## HfZrC2 (P4/mmm), (110) surface, 4.6 Å film
rev-vdW-DF2 results
remark: doubtful
work function Φ: 3.18 eV

## HfO2 (P42/nmc), (100) surface, 8.8 Å film
LDA results
surface formation energy: 1.86 J m⁻²

## HLaS (#129)
PET-OMat-S (machine-learned potential) results
enthalpy of formation: -1.59 eV/atom

## (11-20) Cd2ClP surface (#160), d_slab = 8.6 Å
revPBE+D3 results
ionisation energy: 4.93 eV

## (100) Au5CuSn6 surface (#12), d_slab = 19.8 Å
r2SCAN results
remark: doubtful: it includes the strain energy of another functional's geometry
surface formation energy: 0.68 J m⁻²

## L10 FePt (P4/mmm)
PBE results
density of states N(E) averaged over approximately E_F ± 0.2 eV: 0.623 states/eV per atom
Fermi-surface average of v_F: 5.312 10⁵ m/s
spin polarization ratio near the Fermi energy: -35.64 %
largest atomic spin magnetic moment: 2.899 Bohr magnetons
lab value: ordered moment 2.8 μB (for Fe, by neutron diffraction, on a bulk sample)

## Ag2InSb (#25)
PET-OMAD-S (machine-learned potential) results
maximum phonon frequency at Γ (simulation cell): 145.2 cm-1

## Ir2Sr (#141), (001) biaxial strain, ε_∥ = -1%
PBE results
density of states N(E) averaged over approximately E_F ± 0.4 eV: 1.000 states/eV per atom

## 1T-NbSe2 (P-3m1), Bi substituting for Nb, 11.1% Bi
optB88-vdW results
remark: doubtful: a reported test of magnetic order or of stability may not show what is said of it
density of states N(E) averaged over approximately E_F ± 0.4 eV: 0.443 states/eV per atom

## Al5AsP3Sb (#6)
PET-OMAD-S (machine-learned potential) results
VRH shear modulus G: 35.82 GPa
Hill-averaged Young's modulus: 92.03 GPa
maximum phonon frequency at Γ (simulation cell): 445.5 cm-1
formation energy referenced to the R3m phases of Al5AsSb4 and Al5AsP4: 26.37 meV per atom

## NbReS8W2, nanosheet
PBE results
remark: doubtful: it includes the strain energy of another functional's geometry
enthalpy of formation: -0.84 eV/atom

## (110) GaP surface, d_slab = 7.8 Å
HSE06@PBE results
EA: 3.81 eV
lab value: electron affinity 3.45 eV (single crystal, (110) face, cleaved surface, approximate preliminary value, photoemission)

## LiNa2Te3Tl (#123)
PBEsol results
remark: doubtful: the cell and its end members may not have kept one structure
formation energy referenced to the Pm-3m phases of Li3TlTe3 and Na3TlTe3: 4.291 meV per atom

## Ge5Si (#146)
GFN1-xTB (tight binding) results
computed gap between the highest occupied and lowest unoccupied levels: 0.108 eV

## α-Al2O3 (R-3c), (0001) surface, 4.4 Å film
PBE results
mean distance to the closest neighbouring atom: 1.751 Å
film thickness measured between the outermost atomic centers: 2.785 Å
shortest nearest-neighbor distance: 1.713 Å

## zinc-blende CTi, As_C defect, 1/16 substitution
PBEsol results
remark: doubtful
net spin magnetisation per cell: 0.468 Bohr magnetons
largest atomic spin magnetic moment: 0.021 Bohr magnetons

## (110) NaCl-type HLi surface, d_slab = 14.1 Å
PBE+D3 results
remark: doubtful: it includes the strain energy of another functional's geometry
surface formation energy: 1.01 J m⁻²

## CoFeNi2V12 (#202)
AM05 results
enthalpy of formation: -0.19 eV/atom

## AlGaO3 (#146), V_Ga^× defect (6-fold site), 40 atoms/cell
r2SCAN results
net spin magnetisation per cell: 3 Bohr magnetons
largest atomic spin magnetic moment: 0.282 Bohr magnetons

## Si4TiV (#13)
PBE results
density of states N(E) averaged over approximately E_F ± 0.4 eV: 0.391 states/eV per atom

## AsNa3S4 (#217), Sn_As defect, 1/4 substitution
PBEsol results
ΔE_sub: 0.36 eV

## (100) CCo2 surface (#58), d_slab = 4.3 Å
WC results
net magnetic moment μ: 0.48 μ_B/atom

## S2Te2WZr (#187), As_Te defect, 1/8 substitution
r2SCAN+rVV10 results
density of states N(E) averaged over approximately E_F ± 0.4 eV: 0.448 states/eV per atom

## (001) anatase-type O2Sn surface, d_slab = 20.8 Å
PBE results
mean distance to the closest neighbouring atom: 2.089 Å
film thickness measured between the outermost atomic centers: 19.37 Å
shortest nearest-neighbor distance: 2.080 Å

## CsF6KPd (#216)
PBEsol results
ε_s: 11.3

## RuPt (Pmn21)
PBEsol results
density of states N(E) averaged over approximately E_F ± 0.2 eV: 1.193 states/eV per atom

## (001) Co4Fe surface (#12), d_slab = 10.5 Å
PBEsol results
mean distance to the closest neighbouring atom: 2.381 Å
film thickness measured between the outermost atomic centers: 9.208 Å
shortest nearest-neighbor distance: 2.351 Å

## α-cristobalite SiO2 (P41212), (100) surface, 7.6 Å film
PBE+D3(BJ) results
ionisation energy: 7.58 eV
lab value: SiO2 (amorphous): ionisation energy 9.4 eV

## (111) L12 Co3Nb surface, d_slab = 12.4 Å
vdW-DF-cx results
work function Φ: 4.62 eV

## Cd2SSe (#123)
WC results
computed bandgap: 0.00 eV

## HfO8Si2Sn (#35), N_O defect (site 4 of 4), 1/16 substitution
PBE results
net spin magnetisation per cell: 1 Bohr magnetons
largest atomic spin magnetic moment: 0.550 Bohr magnetons

## AlAsGaN (#156), V_N^× defect (next to 1 Al), relative to the pure elements, supercell of 36 atoms
PBE results
formation energy E_f: 1.78 eV